SrHfNb2O8 in P-3m1, in the SrHfV2O8 lattice; HSE; theoretical smallest direct gap 5.912 eV
Os2AlInO8 in P-1; r²SCAN (remark: doubtful); bulk modulus 229 GPa
BaSrAu4Ag2Zn4 in C2/m, under 6 GPa; GGA-PBEsol; density of states within about 0.4 eV of the Fermi level 0.336 states/eV per atom
ZrAuGa in F-43m; r²SCAN; hole mass (harmonic mean over directions) 0.557 m_e; shear modulus (Hill average) 54.46 GPa; Young's modulus (Hill average) 143.3 GPa; elastic constant C11 179.7 GPa; elastic constant C12 104.0 GPa
ZrTaNb2Ge2 in P4mm; PET-OMAD-S (machine-learned potential); highest zone-centre vibration of the computed cell 289.8 cm⁻¹
BaZrSb2O8 in P-3m1; GGA-PBEsol (remark: without LO-TO splitting); highest zone-center phonon frequency 897 cm⁻¹
Pd6CuNiZn4 in I4/mmm; r²SCAN; density 10.42 g/cm³; mean distance to the nearest neighbour 2.591 Å; lattice constant a 4.285 Å; lattice constant c 17.74 Å; mean distance from Cu to its 14 nearest neighbours 2.758 Å; mean distance from Ni to its 14 nearest neighbours 2.758 Å
Mg3CdTeS3 in R3m, uniaxial ε_[11-20] = +1%, ε⊥ = 0; SCAN+rVV10; theoretical band gap 1.99 eV
Fe2Co in C2/m; HSE12s; density of states within about 0.4 eV of the Fermi level 0.279 states/eV per atom; spin polarisation near the Fermi level -19.26 %; largest spin moment on one atom 3.445 μB
ZrTiS4Br4 in C2; r2SCAN+rVV10; formation energy -1.41 eV per atom
CdY3N in Pm-3m; HSE; theoretical band gap 0.00 eV
Ta2Pd3Ag in P4mm; MACE-MPA-0 (machine-learned potential); lowest optical phonon at the zone centre (negative if imaginary) 85.74 cm⁻¹
bismuth selenide bromide in P63mc, (0001) in-plane biaxial strain of +2.25%, no out-of-plane cell relaxation; PET-MAD-S 1.6+D3(BJ) (machine-learned potential) (remark: without LO-TO splitting); highest zone-center phonon frequency 180 cm⁻¹ [observed: BiSeBr (Pnma): highest zone-centre phonon = 180 cm⁻¹ (film, Raman)]
HfTi2Al4 in I4/mmm; GGA-PBEsol; elastic constant C33 200.2 GPa; elastic constant C44 78.17 GPa; Poisson's ratio (Hill average) 0.238; longitudinal speed of sound in a polycrystal 6.354 km/s; transverse speed of sound in a polycrystal 3.724 km/s; elastic Debye temperature 480.8 K
CsSnTlCl6 in P312; GGA-PBEsol; formation energy -1.16 eV per atom
Ba2ZrTiSe6 in Fm-3m; GGA-PBEsol; lowest optical phonon at the zone centre (negative if imaginary) -56.99 cm⁻¹
BaSiP2O8 in C2/m, ε_[010] = -3%, uniaxial; r²SCAN; volume 12.4 Å³ per atom
Sr2PdPt in R3m; GGA-PBEsol; elastic constant C13 9.33 GPa; elastic constant C33 27.52 GPa; elastic constant C44 5.03 GPa; Poisson's ratio (Hill average) 0.330; longitudinal speed of sound in a polycrystal 2.663 km/s; transverse speed of sound in a polycrystal 1.342 km/s
SiO2 in Ibam, -1.2% uniaxial strain along [100]; r²SCAN (remark: without LO-TO splitting); highest zone-center phonon frequency 1232 cm⁻¹ [observed: unstrained SiO2 (rutile (stishovite), P42/mnm): highest zone-centre phonon = 967 cm⁻¹ (Raman scattering)]
Rb2ZrClI4Br in I4mm; mBEEF (remark: doubtful: the cell and its end members may not have kept one structure); energy of mixing from Rb2ZrClBr5 and Rb2ZrClI5 in the I4mm structure -4.109 meV/atom
C11b molybdenum digermanide, shear strain of +3% between the [001] and [100] directions; HSE; theoretical band gap 0.00 eV [observed: unstrained MoGe2 (phase not stated): band gap = 0 eV (metallic, no gap)]
RbSr2TaO5 in Immm; PET-OMat-S (machine-learned potential); volume 16.5 Å³ per atom
Sn4Ge3Si3 in R3m; HSE; volume 26.6 Å³ per atom
Y2OS2 in Ibam; r2SCAN+D3(BJ); mean electron effective mass 0.41 electron masses
Co7Ga in Fm-3m; HSE12 (remark: doubtful: the cell isn't fully relaxed); net magnetic moment 1.73 μB per atom
Pb3Si2C3 in Fmm2; vdW-DF2; density of states within about 0.2 eV of the Fermi level 0.707 states/eV per atom
Mn3PtC in P-4m2, on the lattice of Mn3PtN; PBEsol+SOC; theoretical band gap 0.00 eV
MgZnSi2P4 in I-4; HSE; theoretical band gap 2.04 eV
CsRbScInO4 in P2/m; r2SCAN+D3(BJ); hole mass (harmonic mean over directions) 1.194 m_e
Au2Al2Se3S in Pm; PET-MAD-S 1.6+D3(BJ) (machine-learned potential); formation energy -0.69 eV per atom
rock salt zirconium mononitride, -3% biaxial strain parallel to (111); r2SCAN+D3(BJ); volume 11.5 Å³ per atom [observed: unstrained ZrN (Fm-3m): volume = 11.99 Å³/atom (diffraction)]
LaPdZn2Al in Imm2; LDA; density of states within about 0.2 eV of the Fermi level 0.671 states/eV per atom